{"compound": "double perovskite ReCoSr2O6", "system": "neutral V_{Sr}, supercell of 30 atoms", "method": "DFT (PBEsol)", "computed gap between filled and empty levels [eV]": 0.000}
{"compound": "Pt2Ti2Mg", "space_group": "P4/mbm", "method": "EAM (force field)", "remark": "doubtful: it relaxed to a cell whose proportions differ from the given one's by over 8%", "volume [Å³ per atom]": 17.8}
{"compound": "MgCdZn3Te5", "space_group": "Imm2", "system": "(010) surface, 8.8 Å film", "method": "DFT (PBEsol)", "surface energy [J/m²]": 0.31}
{"compound": "FeVF6", "space_group": "R-3", "method": "HLE16", "largest spin moment on one atom [μB]": 4.124}
{"compound": "Hg7Se2Te5", "space_group": "Cm", "system": "neutral Hg_{Te} (site 4 of 5), 42-atom host supercell, chemical potentials taken from the elemental phases", "method": "HSE06 hybrid DFT", "remark": "doubtful: it includes the strain energy of another functional's geometry", "formation energy [eV]": 2.06}
{"compound": "Hf3ZrC2Sn2", "space_group": "P3m1", "method": "DFT (PBEsol)", "volume [Å³ per atom]": 17.1}
{"compound": "NiSe2", "space_group": "P-3m1", "system": "isolated sheet, 3-layer slab", "method": "r²SCAN+D3(BJ)", "work function [eV]": 5.19}
{"compound": "HfBaSe3 (001)", "space_group": "Cmcm", "system": "10.4 Å thick", "method": "optB88-vdW", "ionization energy [eV]": 4.61}
{"compound": "RhBr3", "system": "S_{Br} in a sheet, substitution level 1/24", "method": "r2SCAN meta-GGA", "remark": "doubtful", "electron affinity [eV]": 5.43}
{"compound": "MgScNi", "space_group": "P-62m", "system": "(10-10) surface, 18.2 Å film", "method": "optPBE-vdW", "work function [eV]": 3.50}
{"compound": "Sn2GeTe4", "space_group": "C2/m", "method": "HSE06 hybrid DFT", "density of states within about 0.4 eV of the Fermi level [states/eV per atom]": 0.328}
{"compound": "trigonal ZrLi2F6 (11-20)", "system": "7.5 Å thick", "method": "DFT (PBEsol)", "electron affinity [eV]": 3.49}
{"compound": "ordered Sn0.625Ge0.375O", "space_group": "Pmm2", "system": "isolated sheet, 1-layer-thick film", "method": "GW (G₀W₀@r²SCAN)", "computed smallest direct gap [eV]": 2.515}
{"compound": "Mn3Al4", "space_group": "I4/mmm", "system": "Re substituting for Mn (8-fold site), 1 in 15", "method": "r2SCAN meta-GGA", "remark": "doubtful: the cells may be in different spin or electronic states, so their differences needn't come from the stated change", "substitution energy [eV]": 0.53}
{"compound": "Ti3SnC", "space_group": "Pm-3m", "method": "DFT-LDA", "density of states within about 0.4 eV of the Fermi level [states/eV per atom]": 1.098}
{"compound": "B1 ZrN", "system": "Y_{Zr}, substitution level 1/16", "method": "DFT (PBEsol)", "density of states within about 0.4 eV of the Fermi level [states/eV per atom]": 0.310}
{"compound": "Pd5Sn", "space_group": "R32", "system": "(10-10) surface, 5.5 Å film", "method": "HSE12s", "density of states within about 0.2 eV of the Fermi level [states/eV per atom]": 0.461}
{"compound": "In3Sc2", "space_group": "P4/m", "method": "SevenNet-0 (machine-learned potential)", "lowest optical phonon at the zone centre (negative if imaginary) [cm⁻¹]": 56.96}
{"compound": "ZnSrOTe (100)", "space_group": "Cmc21", "system": "8.5 Å thick", "method": "r2SCAN meta-GGA", "surface energy [J/m²]": 0.46}
{"compound": "MnRuCoSn", "space_group": "F-43m", "system": "(110) surface, 6.4 Å film", "method": "N12", "magnetic moment [μB per atom]": 0.98}
{"compound": "SmAsTe (010)", "space_group": "Pnma", "system": "4.0 Å thick", "method": "SevenNet-l3i5 (machine-learned potential)", "surface energy [J/m²]": 0.61}
{"compound": "CdCu2SiS4", "space_group": "Pmn21", "system": "Ge_{Cu}, substitution level 1/8", "method": "DD-r²SCANH", "remark": "doubtful", "computed widest gap near the Fermi level [eV]": 1.091, "observed": "undoped CdCu2SiS4 (wurtz-stannite, Pmn21): band gap 2.45 eV (300 K, indirect)"}
{"compound": "Ni5Fe", "space_group": "Pmmm", "method": "PET-OMat-S (machine-learned potential)", "volume [Å³ per atom]": 10.9}
{"compound": "ordered SrS0.2Se0.8", "space_group": "I4/mmm", "method": "HSE06 hybrid DFT", "volume [Å³ per atom]": 30.2}
{"compound": "SrCu3", "space_group": "P63/mmc", "system": "(11-20) surface, 10.4 Å film", "method": "HISS", "remark": "doubtful: it includes the strain energy of another functional's geometry", "surface energy [J/m²]": 0.89}
{"compound": "NbCeO4 (001)", "space_group": "I41/a", "system": "5.6 Å thick", "method": "TASK", "computed band gap [eV]": 0.57, "observed": "bulk NbCeO4 (monoclinic fergusonite, C2/c): band gap 3.25 eV (powder, 300 K, diffuse reflectance)"}
{"compound": "RuBa2NaO6 (110)", "space_group": "Fm-3m", "system": "11.6 Å thick", "method": "r2SCAN meta-GGA", "mean distance to the nearest neighbour [Å]": 2.082, "distance between the film's outermost nuclei [Å]": 11.01, "shortest distance between two atoms [Å]": 1.770}
{"compound": "HfSbS4", "space_group": "C2/m", "system": "sheet, 2 layers", "method": "mTASK", "remark": "doubtful", "work function [eV]": 5.69}
{"compound": "ordered Ge1.5Si3.5C", "space_group": "P3m1", "system": "neutral Ge_{Si} (site 1 of 7), supercell of 36 atoms", "method": "r2SCAN meta-GGA", "mean outward shift of the defect site's first shell of neighbours [Å]": 0.037, "largest shift of a host atom [Å]": 0.046}
{"compound": "Y2S2Te", "space_group": "Immm", "method": "B3LYP", "computed band gap [eV]": 3.03}
{"compound": "KGeTe3", "space_group": "P-1", "method": "N12", "hole mass (harmonic mean over directions) [m_e]": 0.738}
{"compound": "Cs2TeCl4I2", "space_group": "I4/m", "system": "neutral Te_{I}, 36-atom host supercell, chemical potentials taken from the elemental phases", "method": "DFT-LDA", "remark": "doubtful: it includes the strain energy of another functional's geometry", "formation energy [eV]": 2.35}